MoGeSi in I4mm, tetragonal, (110) facet, 11.5 Å film by PBEsol => electron work function 4.27 eV
Al3P2As in P3m1, trigonal, (11-20) facet, 5.9 Å film by AM05 => E_vac − E_VBM 5.25 eV
ordered Hf0.75Zr0.25O2 in Pmm2, orthorhombic, neutral point defect V_Hf (site 1 of 2), 24-atom cell, from the pure elements by SevenNet-l3i5 (machine-learned potential) => ΔEf 15.98 eV
MoNiSi in F-43m, cubic by PBE+rVV10L (remark: doubtful: it includes the strain energy of another functional's geometry) => E_f 0.03 eV/atom
ordered MoS1.5Se0.5 in P2/m, monoclinic by r2SCAN => directionally averaged hole effective mass (harmonic mean) 0.746 m_e
Ge4H, sheet, with F for the outermost H by PBE+D3(BJ) => electron work function 7.12 eV
alpha-PbO2-type tin dioxide in Pbcn, orthorhombic by PBE => cell volume per atom 12.4 A^3/atom; vs measured: SnO2 (P42/mnm): volume 11.92 Å³/atom (diffraction)
RbLaS2 in R-3m, rhombohedral by rev-vdW-DF2 => calculated largest energy gap near the Fermi level 2.398 eV, calculated E_gap (HOMO-LUMO) 2.398 eV; vs measured: RbLaS2 (R-3m): optical gap 3.84 eV (at room temperature, from photoluminescence excitation spectra, on an Eu-doped single crystal)
Ga2SeS, sheet by PBEsol => unit-cell parameter a 3.669 Å, thickness excluding van der Waals radii 4.728 Å
ordered CdSe0.75S0.25 in P-43m, cubic by LDA (VWN) => calculated electronic band gap 0.43 eV
chalcopyrite cadmium tin arsenide in I-42d, tetragonal, (110) facet, 4.3 Å film by PBE (remark: doubtful: it includes the strain energy of another functional's geometry) => γ_surf 0.37 J m⁻²
InAlSe3 in Cc by RPBE+D3 => E_f -0.73 eV/atom
Cu, (111) film, about 10 Å thick by PBEsol => unit-cell parameter a 2.522 Å, average nearest-neighbor distance 2.521 Å, thickness excluding van der Waals radii 8.236 Å
CaCl2-type titanium dioxide in Pnnm, orthorhombic, substitutional vanadium on the Ti site, under -1.2% of biaxial strain in the (100) plane, 1 in 8 by PBEsol => total spin magnetic moment of the cell 1 μ_B, largest local magnetic moment (spin contribution) 0.776 μ_B
ordered Na0.25Li0.75Cl in Pm-3m, cubic by PET-MAD-S 1.6+D3(BJ) (machine-learned potential) (remark: doubtful: the cell and its end members may not have kept one structure) => alloy formation enthalpy from the Fm-3m parent compounds NaCl and LiCl 29.57 meV atom⁻¹
Ti3CN2 in P-3m1, trigonal by PBE => near-Fermi-level density of states (DOS, window half-width ≈ 0.4 eV) 0.374 states/eV per atom
TaMo2 in Fmmm, orthorhombic by r²SCAN+SOC (remark: doubtful: it includes the strain energy of another functional's geometry) => E_f -0.09 eV/atom
hexagonal Na3Bi in P63/mmc, (0001) surface, 5.6 Å film by LDA => electron work function 3.79 eV
In5Ga2P7 in Cm, Pb substituting for In (site 3 of 3), 1 in 10 by PET-OMat-S (machine-learned potential) => substitution energy E_sub 1.30 eV
BiLaO3 in R3c by PET-OMat-S (machine-learned potential) => cell volume per atom 17.5 A^3/atom
ordered TiNiGe0.5Si0.5 in P21/m, monoclinic by r²SCAN+rVV10 => near-Fermi-level density of states (DOS, window half-width ≈ 0.4 eV) 0.489 states/eV per atom
NaLuO2 in I41/amd, (001) surface, 5.0 Å film by PBE => E_vac − E_VBM 4.58 eV
TaMoSe4 in Cm, sheet, 1 layer by PBE => electron work function 5.39 eV
Ga4PAs2Sb in Cm, (010) surface, 8.2 Å film by PBE => calculated electronic band gap 1.03 eV